Calculated properties

C10H10Au2Cl2N2S2 (P-1, No. 2) by r2SCAN+rVV10 => directionally averaged hole effective mass (harmonic mean) 4.662 mₑ
Cs2RbMnO4 (Imm2), spins parallel by PBEsol+U => largest local magnetic moment (spin contribution) 1.919 μB
fluorite americium dioxide by r2SCAN-L => volume per atom 13.0 A^3/atom [experiment: volume 12.95 Å³/atom (diffraction)]
Ti4Mn3Pd (P4/mmm, No. 123) by PBEsol+DMFT => highest long-lived on-site d-electron moment in the paramagnetic (PM) phase 0.700 μB, largest instantaneous d-shell moment m_inst 2.098 μB, m*/m_band 1.466